Measurements on YTaN2O (alloy, Pnma) find a band gap of 2.1 eV (diffuse reflectance). We ran DD-r2SCANH on orthorhombic YTaN<sub>2</sub>O in Ima2 and found that its calculated direct band gap is 2.232 eV.
When delafossite LaCuO<sub>2</sub> in R-3m (biaxially strained by -3% in the (11-20) plane) is calculated with MS1, the calculated direct band gap is 2.711 eV.
We ran MACE-MPA-0 (machine-learned potential) on rhombohedral LaZnSbS in R-3m and found that its elastic modulus C<sub>44</sub> is 12.35 GPa, its Poisson's ratio (Hill) is 0.356, its polycrystalline longitudinal sound velocity is 3.658 km s⁻¹, its polycrystalline transverse sound velocity is 1.730 km s⁻¹ and its θ<sub>D</sub>^el is 193.3 K.
We ran GFN1-xTB (tight binding) on SnPt4S3Se7 in P3m1 (-0.75% biaxial strain in the (0001) plane) (remark: doubtful: the result may owe much to the strain of another method's geometry) and found that its calculated direct band gap is 0.476 eV.
When triclinic AgAu<sub>5</sub>Sn<sub>4</sub>Sb<sub>4</sub> in P-1 (1 GPa) is calculated with SOGGA, the density of states N(E) averaged over approximately E<sub>F</sub> ± 0.4 eV is 0.384 states/eV per atom.
Experiment gives SiC (P63mc) a band gap of 3.0 eV (6H, 298 K). When 6H-SiC (input structure: variant 1 in space group P63mc) is calculated with DFT-HSE06, the calculated energy band gap is 2.9 eV.
We ran DFT-PBEsol on triclinic CuClI in P1 (P1-ordered, unlike-pair fraction 50%) and found that its cell volume per atom is 26 A^3/atom.
We ran G0W0+BSE on CsMg3ZnPAs2 in Pmm2 (-1.5% biaxial strain in the (010) plane, other dimensions held) and found that its median energy of optical transitions is 4.396 eV.
When monoclinic Pb<sub>5</sub>SnS<sub>6</sub> in P2/m is calculated with DFT-r2SCAN, the shortest center-to-vertex distance in the S coordination polyhedron is 2.934 Å and the maximum distance from S to its first-shell neighbors is 3.006 Å.
When tetragonal TiNb<sub>2</sub>CoCu<sub>6</sub> in P4mm is calculated with PET-OMat-S (machine-learned potential), the ΔE<sub>f</sub> is 0.0 eV/atom.
We ran HSE06+D3(BJ) on monoclinic C<sub>3</sub>H<sub>5</sub>AuClN in P2<sub>1</sub>/m and found that its cell volume per atom is 12 A^3/atom.
When monoclinic V<sub>4</sub>SeS<sub>3</sub>Te<sub>4</sub> in Cm is calculated with rev-vdW-DF2, the ΔE<sub>f</sub> is -0.6 eV/atom.
Experimentally, Hf (P63/mmc) has a volume of 22.35 Å³/atom (diffraction). When cubic Hf in Im-3m is calculated with DFT-HSE06, the cell volume per atom is 23 A^3/atom.
We ran TM on tetragonal SrLaAu<sub>4</sub>Sn<sub>4</sub> in P4mm (remark: doubtful: the k-mesh, or the interpolation on it, may be too coarse) and found that its density of states N(E) averaged over approximately E<sub>F</sub> ± 0.2 eV is 0.380 states/eV per atom.
When monoclinic RbH<sub>3</sub>Cu<sub>2</sub>S<sub>2</sub>O<sub>10</sub> in C2/m is calculated with DFT-HSE06 (remark: not the ground state), the largest local magnetic moment (spin contribution) is 0.780 μ_B.
When triclinic C<sub>30</sub>H<sub>16</sub>N<sub>9</sub> in P-1 (2 GPa) is calculated with BEEF-vdW, the largest local magnetic moment (spin contribution) is 0.000 μ_B.